Computed values

According to rVV10, YFClI [R3m] has a density of 4.527 g/cc, an average nearest-neighbour interatomic distance of 2.687 Å, an a of 4.027 Å, a c lattice constant of 21.17 Å and a mean Y-site bond distance (CN = 3) of 2.325 Å.
According to HISS, CaPtSiGe2 [I4mm] (+2.4% biaxial strain in the (110) plane, other dimensions held) (remark: without LO-TO splitting) has a highest Γ-point phonon frequency of 340 cm^-1.
According to r2SCAN, Mg2Sn2Se3Te [Cm] (-3% biaxial strain in the (100) plane, other dimensions held) (remark: doubtful) has an average ε∞ of 15.55 and a zero-frequency electronic refractive index (directional average) of 3.943.
According to PBEsol+SOC, TaIr [Pnma] has a computed band-gap energy of 0.00 eV.
According to PBEsol, B1 zinc(II) oxide (-1% uniaxial strain along [001]) (remark: without LO-TO splitting) has a highest Γ-point phonon frequency of 272 cm^-1. Measurements on ZnO (P63mc) find a highest zone-centre phonon of 552 cm⁻¹ (the silent B1 mode, at 10 K, by inelastic neutron scattering, on a single crystal).
According to r²SCAN+D3(BJ), NbRu7 [Fmm2] has an electronic density of states near the Fermi level (within about 0.2 eV) of 0.825 states/eV per atom.
According to DD-r²SCANH, Cs2ScAlTe4 [C2] (+1% biaxial strain in the (001) plane) has a computed band-gap energy of 3.62 eV.
According to HSE06, Ti4ZnAlN2 [P-6m2] has an electronic density of states near the Fermi level (within about 0.2 eV) of 0.288 states/eV per atom.
According to rVV10, ZrPtS3Te [P3m1] has a C44 of 12.26 GPa and an isotropic Poisson ratio (VRH) of 0.257.
According to optPBE-vdW, Ti6Cd2Cu [Fmmm] has a V/N of 17.5 Å3/atom.
At the HSE06 level, AlBN2 [P-4m2] shows a computed smallest direct gap of 4.508 eV.
At the MACE-MPA-0 (machine-learned potential) level, YbNi2Si2 [I4/mmm] (+0.75% biaxial strain in the (100) plane) shows a lowest zone-center optical phonon frequency (negative if imaginary) of 125.5 cm^-1.
At the r2SCAN level, Au4GeBi2S [I-42m] (on the lattice of In4GeBi2S) shows a lowest zone-center optical phonon frequency (negative if imaginary) of 12.41 cm^-1.
At the MACE-MPA-0 (machine-learned potential) level, BaO3 [Aea2] (at 10 GPa) (remark: doubtful: it relaxed to a cell whose proportions differ from the given one's by over 8%) shows a V/N of 15.4 Å3/atom.
According to HSE06, Sr2LaFeRu2O9 [P-3m1] has a computed band-gap energy of 0.00 eV.
According to PBEsol, lithium indium selenide [I4_1/amd] has a V/N of 21.5 Å3/atom.